First-principles data

PBEsol gives the (010) Au3Pt surface (C2/m) (slab thickness = 8.5 Å) a N(E) within ~0.2 eV of EF of 0.479 states/eV per atom.

LDA predicts that trigonal elemental selenium (P3221) (remark: doubtful: the gap is so narrow that the bands may be inverted) has a me* of 0.06 mₑ.

PBEsol gives the point defect Ru_{Ta} in NbO5Ta (Pm) (+2.4% biaxial strain in the (001) plane (indexed on the ordered cell), 1 in 4) (remark: doubtful) a net magnetic moment of the simulation cell (spin only) of 0.111 μB and a largest on-site spin moment of 0.045 μB.

PBE predicts that the (001) surface of rock-salt HfN (Fm-3m) (9.1 Å film) has an avg. NN distance rNN of 2.199 Å, a height difference between the highest and lowest nuclei in the film of 6.898 Å and a shortest interatomic distance of 2.127 Å.

HSE06@PBE gives the (100) facet of hafnium(IV) oxide (HfO2) (P42/nmc) (slab thickness = 3.6 Å) an EA of 1.66 eV. In the lab, HfO2 (phase not stated) shows an electron affinity of 2.5 eV.

PBEsol predicts that HfTiO4 (I41md) has a me* of 1.23 mₑ.

LDA predicts that Al5PAs4 (I-4) (remark: doubtful) has a me* of 0.36 mₑ.

vdW-DF-cx gives the (110) Co2MoTa3 surface (Fmm2) (slab thickness = 8.5 Å) a N(E) within ~0.2 eV of EF of 1.054 states/eV per atom.

PBE predicts that the (010) Al2Ni3Sb2 surface (Cm) (slab thickness = 5.9 Å) has a work function of 4.66 eV.

PBE predicts that ordered KCl0.8Br0.2 (R-3m) has a lattice parameter a of 4.557 Å and a c-axis length of 55.87 Å.

RPBE predicts that Ca2Ni5Zn5 (P-3m1) has a N(E) within ~0.4 eV of EF of 0.676 states/eV per atom.

LDA predicts that a (001) film of titanium monosilicide (TiSi) (thickness ≈ 10 Å, Al substituted for the outermost Si) has a N(E) within ~0.2 eV of EF of 0.925 states/eV per atom, a spin polarisation near the Fermi level of -3.86 % and a largest on-site spin moment of 0.249 μB.

PBE gives the (110) rocksalt barium monoselenide surface (slab thickness = 18.9 Å) an EA of 2.26 eV. Measurements on BaSe (cubic, Fm-3m) find an electron affinity of 0.95 eV (298 K).

PET-OMAD-S (machine-learned potential) gives LaY2Se3 (Immm) a GH of 24.82 GPa, an E_VRH of 67.05 GPa, a largest normal-mode wavenumber at the simulation cell's Brillouin-zone center of 212.2 cm^-1, a ΔH_mix relative to LaSe (Fm-3m) and YSe (Fm-3m) of 13.20 meV/atom, a VRH Poisson's ratio of 0.350 and a vL (polycrystal) of 4.142 km/s.

PBEsol predicts that the (110) Si4TaTi surface (F222) (slab thickness = 8.3 Å) has a work function of 4.27 eV.

LDA predicts that a sheet of monoclinic indium(II) selenide (2-layer slab) has an EA of 4.25 eV. Experimentally, InSe (layered, R3m) has an electron affinity of 4.45 eV (few layers).